Computed values

Within rVV10, 1T-PdSe2 [P-3m1, no. 164] is found to have a volume of 21.0 Å³/atom. In experiments on PdSe2 (Pbca), the volume is 21.20 Å³/atom (diffraction). A neutral O vacancy (site 3 of 3) in Sr2FeNbO6 [P21/c] (40-atom cell, from the pure elements) was studied in PBEsol (remark: not the ground state), where its defect formation energy equals 3.78 eV. the rhombohedral Pd2AuSn4(10-11) surface [R-3m, no. 166] (t_film = 11.2 Å) was studied in optB88-vdW, where its calculated band gap equals 0.00 eV. Within PBEsol, NiAs-type AlP (remark: doubtful) is found to have a density of states within about 0.4 eV of the Fermi level of 0.196 states/eV per atom. Within HSE06, tetragonal Tl2TeCl4Br2 [I4/m, no. 87] is found to have a calculated band gap of 3.13 eV. A neutral vacancy on the Mn sublattice (V_Mn) in orthorhombic HMnOCl [Cmc21, no. 36] (32-atom host supercell) was studied in r2SCAN+rVV10, where its calculated widest gap near the Fermi level equals 1.361 eV and its calculated gap between filled and empty levels equals 0.117 eV. Within HSE06, orthorhombic YAu3 [Pmmn, no. 59] is found to have a volume of 19.9 Å³/atom. rhombohedral AuAlS2 [R-3m, no. 166] was studied in PET-OMat-S+D3(BJ) (machine-learned potential), where its lowest optical phonon at the zone centre (negative if imaginary) equals 73.49 cm⁻¹. the trigonal TiMo2RuN4(11-20) surface [P-3m1, no. 164] (t_film = 7.1 Å) was studied in GAM, where its work function equals 3.98 eV. A neutral Mo vacancy in W3Mo [C2/m] (32-atom cell) was studied in r2SCAN+D3(BJ)-ATM, where its density of states within about 0.4 eV of the Fermi level equals 0.476 states/eV per atom. the hexagonal CrAl3(0001) surface [P63/mmc, no. 194] (t_film = 4.5 Å) was studied in HSE06 (remark: doubtful: it includes the strain energy of another functional's geometry), where its surface energy equals 1.02 J/m2. Within BEEF-vdW, monoclinic Cu4AlInS6 [Cm, no. 8] (remark: doubtful: it includes the strain energy of another functional's geometry) is found to have an energy of formation of -0.54 eV/atom.